Simulation summary

HgZn₂SeTe₂ in P3m1 was studied in Stillinger-Weber (force field), where its cell volume per atom equals 27.9 Å³/atom.
Within DFT-PBE, NbAl5 in P6322 is found to have a cell volume per atom of 16.4 Å³/atom.
Within DFT-PBEsol, MnAl₂B₆ (manganese aluminum boride) in R3̄m is found to have a cell volume per atom of 7.9 Å³/atom.
Measurements on unstrained SnSe2 (P-3m1) find a volume of 25.74 Å³/atom (diffraction). Within r2SCAN+rVV10, 1T-SnSe2 in P-3m1 (+1% uniaxial strain along [1-100]) is found to have a cell volume per atom of 26.5 Å³/atom.